DFT results

Compound	Space group	measured	Theory	Result
hexagonal close-packed Ru	-	volume = 13.57 Å³/atom (diffraction)	optB86b-vdW	cell volume per atom 13.6 Å³ per atom
CaF2	Fm-3m	a = 5.465 Å (CaF2 type, powder, 304 K, X-ray diffraction)	RPBE	a 5.611 Å